Pt3TeSe5 (space group P3m1, No. 156) by r²SCAN+rVV10 (remark: doubtful: it includes the strain energy of another functional's geometry) => E_f -0.42 eV/atom
Pt6FeMn (space group P4/mmm, No. 123) by r²SCAN (remark: doubtful) => DOS at EF 0.650 states/eV per atom, spin polarization near the Fermi level 8.78 %
NbTaCrC3 (space group Amm2, No. 38), spin-unpolarized by GGA-PBEsol => mean density of states in a window of roughly ±0.4 eV centred on EF 0.683 states/eV per atom, energy referenced to the state obtained from a ferromagnetic (FM) initial guess 168.4 meV per Cr atom
InGaSb2 (space group P3m1) by GGA-PBE => unit cell dimension a 4.530 Å, lattice parameter c 7.481 Å, ρ 5.346 g/cm3, mean nearest-neighbour (NN) spacing 2.744 Å
Co2GeSi (space group P2_1, No. 4), biaxially strained by +2% in the (001) plane by GGA-PBEsol => unit cell dimension a 4.564 Å, lattice parameter b 4.566 Å, lattice parameter c 4.413 Å, ρ 7.894 g/cm3, mean nearest-neighbour (NN) spacing 2.323 Å, d_min(Si–first shell) 2.289 Å
Zn4SnO5 (space group R3m, No. 160) by GGA-PBEsol => average volume per atom 12.8 Å³ per atom
ZnHg2MgTe4 (space group Pmm2, No. 25) by GGA-PBEsol => ρ 6.383 g/cm3, mean nearest-neighbour (NN) spacing 2.745 Å, unit cell dimension a 4.505 Å, lattice parameter b 4.518 Å, lattice parameter c 12.80 Å, average Te-site bond length (4 nearest neighbors) 2.767 Å
Zr4S7Se (space group R3m, No. 160) by GGA-PBE => frequency of the lowest Γ-point optical mode (negative values denote imaginary frequencies) 55.11 cm-1
ScIn3O6 (space group R3), -1.5% biaxial strain in the (0001) plane by GGA-PBEsol => unit cell dimension a 5.382 Å, lattice parameter c 14.74 Å, ρ 6.540 g/cm3, mean nearest-neighbour (NN) spacing 2.090 Å, d_min(In–first shell) 2.113 Å, distance from indium to the furthest atom in its first coordination sphere 2.262 Å
CsGeI2Br (space group Pmmm, No. 47), biaxially strained by +1% in the (001) plane by PET-OMAD-S (machine-learned potential) => strain energy per atom 0.995 meV atom⁻¹, average in-plane normal stress (+ tensile, − compressive) 0.413 GPa
Ru2B3 (space group P6_3/mmc, No. 194), biaxially strained by +0.5% in the (0001) plane by LDA => average volume per atom 9.2 Å³ per atom [lab value: unstrained Ru2B3 (P63/mmc): volume 9.36 Å³/atom (diffraction)]
La3NbO7 (space group Cmcm), +1.2% uniaxial strain along [100] by r²SCAN => calculated min. direct gap 3.474 eV
L12 InLa3 (space group Pm-3m, No. 221) by r²SCAN => average volume per atom 32.7 Å³ per atom [lab value: volume 32.88 Å³/atom (diffraction)]
yttrium tribromide (YBr3) (space group C2/m, No. 12) by PBE+D3(BJ) => average volume per atom 34.4 Å³ per atom
YCd2CP (space group P4mm, No. 99) by PET-OMAD-S (machine-learned potential) => average volume per atom 19.1 Å³ per atom
HgMgSe2 (space group P3m1, No. 156), uniaxial strain ε = -2.25% along [1-100] by GGA-PBEsol => average lateral strain 0.829 %
α-cristobalite silicon(IV) oxide (space group P4_12_12, No. 92) by HSE06@PBE => calculated band gap 7.41 eV [lab value: SiO2 (phase not stated): band gap 9.0 eV (300 K)]
Al2AsSb (space group R3m, No. 160) by GGA-PBE => ΘD (elastic) 322.8 K, harmonic average of the effective mass of holes over crystal directions 0.177 m0
WReSSe3, sheet, -1.5% biaxial strain in its plane by GGA-PBEsol => mean nearest-neighbour (NN) spacing 2.436 Å, geometric thickness (center to center of the outermost atoms) 3.480 Å, d_min(Re–first shell) 2.354 Å, distance from rhenium to the furthest atom in its first coordination sphere 2.514 Å
GeSiCSn (space group Pmm2, No. 25) by GGA-PBEsol => unit cell dimension a 3.146 Å, lattice parameter b 4.040 Å, lattice parameter c 5.644 Å, ρ 5.358 g/cm3, mean nearest-neighbour (NN) spacing 2.105 Å, d_min(C–first shell) 1.874 Å
SnGeRhVTe6, sheet by GGA-PBE (remark: doubtful) => CBM depth below vacuum 4.76 eV
ZrHf3O8 (space group P-42m, No. 111) by LDA => calculated band gap 4.28 eV
AlCoRu (space group Cmcm, No. 63), biaxially strained by +1% in the (001) plane by GGA-PBEsol => total magnetic moment per atom 0.65 Bohr magnetons per atom
SnGe3O8 (space group P2) by r²SCAN (remark: doubtful) => harmonic average of the effective mass of holes over crystal directions 2.119 m0